DFT results

Task: estimate the optB86b-vdW result for O4 Tb1 V1 (I4₁/amd) (remark: 4f levels left out).
Answer: computed least direct gap 2.91 eV

Task: estimate the optB88-vdW result for gamma-CsPbI₃.
Answer: computed least direct gap 1.88 eV

Task: estimate the HSE06 result for FeSi-type OsSi (P2₁3).
Answer: computed least direct gap 1.19 eV
As measured, it has a band gap of 0.34 eV (cubic).

Task: estimate the r2SCAN0 result for α-B₆O.
Answer: computed least direct gap 3.66 eV

Q: What does r2SCAN+rVV10 give for marcasite-type OsSb₂?
A: The computed least direct gap is 0.96 eV.

Task: estimate the G₀W₀@r2SCAN result for Br9 Cs3 Sb2 (P3̄m1) (on the r2SCAN+rVV10 structure).
Answer: computed least direct gap 3.18 eV
When it is measured, the optical gap is 2.66 eV (powder, exciton absorption peak).

Task: estimate the r2SCAN0 result for rutile OsO₂.
Answer: computed least direct gap 1.90 eV

Task: estimate the an optimally tuned hybrid with spin-orbit coupling result for Ag1 As1 Se2 (R3̄m) (on the r2SCAN structure).
Answer: computed least direct gap 0.98 eV
Experimentally, Ag1 As1 Se2 (rocksalt (B1), Fm-3m) has a band gap of 0.9 eV.

Q: What does HSE06, corrected for spin-orbit coupling give for rock-salt PbSe (Fm-3m)?
A: The computed least direct gap is 0.20 eV.
Experimentally, it has a smallest direct gap of 0.29 eV (rocksalt, 300 K, direct).

Task: estimate the G₀W₀@HSE06 result for Pb1 Te3 Tl4 (I4/mcm) (on the r2SCAN+rVV10 structure).
Answer: computed least direct gap 0.60 eV
Experiment gives it a band gap of 0.19 eV (tetragonal, single crystal, ellipsometry / UV-vis diffuse reflectance).

Q: What does G₀W₀@HSE06 give for Na2 S6 Sn2 Zn1 (Fdd2) (on the r2SCAN+rVV10 structure)?
A: The computed least direct gap is 3.65 eV.
As measured, Na2 S6 Sn2 Zn1 (Fdd2) has a band gap of 2.71 eV (orthorhombic).

Task: estimate the r2SCAN0 result for FeI2 (P-3m1) (on the r2SCAN+U+rVV10 structure).
Answer: computed least direct gap 4.16 eV

Q: What does B3LYP give for fergusonite SmNbO₄ (remark: 4f levels left out)?
A: The computed least direct gap is 5.98 eV.
In experiments on it, the band gap is 4.95 eV (monoclinic fergusonite, powder, UV-vis diffuse reflectance).

Task: estimate the r2SCANh result for columbite NiNb₂O₆.
Answer: computed least direct gap 3.91 eV
As measured, NiNb2O6 (Pbcn) has a band gap of 2.2 eV (columbite-type orthorhombic).

Task: estimate the QSGW with the vertex result for Ga2 Ge1 Na2 S6 (Fdd2) (on the r2SCAN structure).
Answer: computed least direct gap 4.84 eV
Experiment gives it a band gap of 3.1 eV (orthorhombic).

Q: What does SCAN give for K2Au2SnS4 (P-1)?
A: The computed least direct gap is 2.28 eV.

Task: estimate the B3LYP result for spinel FeCr₂O₄.
Answer: computed least direct gap 3.16 eV
Experimentally, FeCr2O4 (Fddd) has a band gap of 2.5 eV (single crystal, 10 K, optical conductivity onset from reflectivity).

Task: estimate the r2SCAN+rVV10 result for H1 Li1 O1 (P4/nmm).
Answer: computed least direct gap 4.89 eV

Q: What does an optimally tuned hybrid with spin-orbit coupling give for TlAsS2 (P21/c) (on the r2SCAN+rVV10 structure)?
A: The computed least direct gap is 2.45 eV.
Experiment gives it a band gap of 1.8 eV (lorandite).

Task: estimate the G₀W₀@HSE06 result for I6 Rb2 Te1 (Fm3̄m) (on the r2SCAN+rVV10 structure).
Answer: computed least direct gap 2.86 eV

Q: What does LC-ωPBE give for Ba3 Cs2 O14 P4 (P2₁2₁2₁) (on the r2SCAN structure)?
A: The computed least direct gap is 12.14 eV.

Task: estimate the HSE06+D3 result for barite (BaSO₄).
Answer: computed least direct gap 8.37 eV

Task: estimate the r2SCANh result for h-TbInO₃ (on the r2SCAN structure) (remark: 4f levels left out).
Answer: computed least direct gap 3.57 eV

Task: estimate the evGW0 result for NaH3Se2O6 (P21/c) (on the r2SCAN structure).
Answer: computed least direct gap 7.85 eV
Measurements on it find an optical gap of 4.9 eV (single crystal, 298 K, approximate value, optical absorption edge).

Task: estimate the HSEsol result for NaFeO2 (Pna21).
Answer: computed least direct gap 4.63 eV

Q: What does r2SCANh give for chalcopyrite CuGaSe₂?
A: The computed least direct gap is 1.27 eV.
Measurements on it find a band gap of 1.63 eV (chalcopyrite, 298 K, one of two listed values).

Task: estimate the r2SCAN0 result for Al4 Ba1 Se7 (Pc) (on the r2SCAN+rVV10 structure).
Answer: computed least direct gap 4.32 eV

Q: What does DD-r2SCANH with spin-orbit coupling give for tetragonal Cd₃P₂ (on the r2SCAN structure)?
A: The computed least direct gap is 0.70 eV.
Experiment gives it a band gap of 0.5 eV.

Q: What does HSE06+D3 give for Ba1 O5 Y2 Zn1 (Pnma)?
A: The computed least direct gap is 4.76 eV.

Task: estimate the B3LYP result for NdN (Fm-3m) (remark: 4f levels left out).
Answer: computed least direct gap 1.23 eV

Task: estimate the G₀W₀@HSE06 result for Cs1 Lu7 Se11 (Cmce) (on the r2SCAN+rVV10 structure).
Answer: computed least direct gap 3.09 eV

Q: What does LAK give for Gd1 S3 Sc1 (Pnma) (on the r2SCAN structure)?
A: The computed least direct gap is 2.41 eV.
In experiments on Gd1 S3 Sc1 (Pnma), the band gap is 2.1 eV (optical band gap).